According to GGA-PBEsol, tetragonal GeZrN₂ in P4/mmm has a density of 6.735 g/cm³, a mean distance to the nearest neighbour of 2.267 Å, a lattice constant a of 3.206 Å, a lattice constant c of 4.604 Å and a mean distance from the Ge site to its 6 nearest neighbours of 2.278 Å.
According to r²SCAN, HfZrTi2O8 in C222 (+1.5% uniaxial strain along [010]) has a volume of 13 Å³ per atom.
At the r²SCAN+rVV10 level, orthorhombic Ta₃Ru₂Rh₂Co₅ in Pmm2 shows a density of states within about 0.4 eV of the Fermi level of 0.857 states/eV per atom.
According to GGA-PBEsol, a sheet of SnSb₂Te₄ has an ionization potential of 4.9 eV.
According to GGA-PBE, In3AlN4 in Pm (-1.5% uniaxial strain along [010]) has a longest distance from In to its first shell of neighbours of 2.240 Å and a mean transverse strain of 0.409 %.
At the LDA (VWN) level, monoclinic HfSnS₂Se₂ in P2/m ((100)-plane biaxial strain: -1.5%) shows a calculated band gap of 0.0 eV.
According to GGA-PBEsol, rhombohedral YLu₂ScO₆ in R3 ((112̄0)-plane biaxial strain: +1%) has an energy relative to the unstrained cell of 1.830 meV/atom and a mean in-plane stress, positive in tension of 2.337 GPa.
According to r²SCAN, IrPt3Ge2Si2 in Pm has a volume of 15 Å³ per atom.
At the HSE06@PBE level, rhombohedral ordered Sn₀.₅Ge₀.₅Se₀.₅Te₀.₅ in R3m shows a calculated band gap of 0.6 eV.
At the CHGNet 0.3.0 (machine-learned potential) level, Co3TeO6 in R-3 (remark: doubtful: it relaxed to a cell whose proportions differ from the given one's by over 8%; without LO-TO splitting) shows a highest zone-center phonon frequency of 558 cm⁻¹.
According to r²SCAN, hexagonal TiC in P6₃mc (remark: without LO-TO splitting) has a highest zone-center phonon frequency of 870 cm⁻¹.
In experiments on Ta (Im-3m) at ambient pressure, the plasma energy is 6.2 eV. At the AM05 level, Ta in Im-3m (at 5 GPa) shows a density of states within about 0.2 eV of the Fermi level of 1.263 states/eV per atom, a mean Fermi velocity of 6.343 10⁵ m/s, a Drude plasma energy (mean over directions) of 9.328 eV and a resistivity times mean free path, ρλ (mean over directions) of 4.044 10⁻¹⁶ Ω m².
At the GGA-PBE level, rhombohedral Ga₃Sb₂PAs₄ in R3m shows a density of 4.688 g/cm³, a mean distance to the nearest neighbour of 2.527 Å, a lattice constant a of 3.998 Å, a lattice constant c of 60.12 Å and a mean distance from the Sb site to its 4 nearest neighbours of 2.929 Å.
At the LDA (VWN) level, C14 HfFe2 in P63/mmc (at 15 GPa) shows a density of states within about 0.4 eV of the Fermi level of 1.302 states/eV per atom, a spin polarisation near the Fermi level of -11.29 % and a largest spin moment on one atom of 0.907 μB.
In experiments on unstrained Mn3PtN (Pm-3m), the volume is 12.53 Å³/atom (diffraction). At the PET-OMat-S (machine-learned potential) level, Mn3PtN in R-3m (+2% biaxial strain in the (10-10) plane) shows a volume of 13 Å³ per atom.
According to PBE+D3(BJ), rhombohedral AuCuSn₂ in R3̄ ((0001)-plane biaxial strain: -1%) has a density of states within about 0.4 eV of the Fermi level of 0.317 states/eV per atom.
In the lab, unstrained BaTiO3 (P4mm) shows a highest zone-centre phonon of 515 cm⁻¹ (single crystal, Raman). According to GGA-PBEsol, cubic BaTiO₃ in Pm3̄m (-0.5% strain applied along the [110] axis) (remark: without LO-TO splitting) has a highest zone-center phonon frequency of 471 cm⁻¹.
At the PBE+D3(BJ) level, monoclinic ordered WS₁.₇₅Se₀.₂₅ in Pm shows a density of 8.109 g/cm³, a mean distance to the nearest neighbour of 2.417 Å, a lattice constant a of 5.486 Å, a lattice constant b of 3.169 Å, a lattice constant c of 12.23 Å and a β of the conventional cell of 90.02 °.
According to GGA-PBE, CdZnSe2 in Pmn21 (on the lattice of CdZnS2) (remark: without LO-TO splitting) has a highest zone-center phonon frequency of 262 cm⁻¹.
At the optB88-vdW level, tetragonal Ca₄PBiO in I4mm ((100)-plane biaxial strain: -0.5%) shows an energy relative to the unstrained cell of 0.423 meV/atom and a mean in-plane stress, positive in tension of -0.567 GPa.
At the PBE+D3(BJ) level, hexagonal AlBN₂ in P6̄m2 (external pressure of 1 GPa) (remark: doubtful) shows a hole mass (harmonic mean over directions) of 1.863 m_e.
At the GGA-PBE level, AlB2 in P6/mmm (-4.5% biaxial strain in the (0001) plane, other dimensions held) shows a lowest optical phonon at the zone centre (negative if imaginary) of 348.2 cm⁻¹.
Experimentally, GaSe (P63mc) has a band gap of 2.3 eV (film, 3 layers, 77 K, scanning tunnelling spectroscopy). According to PBE0@PBE, delta-GaSe in P63mc has a calculated band gap of 2.2 eV.
At the GGA-PBEsol level, trigonal PdAu₂Cu in P3m1 (external pressure of 8 GPa) (remark: doubtful) shows a mean Fermi velocity of 8.000 10⁵ m/s.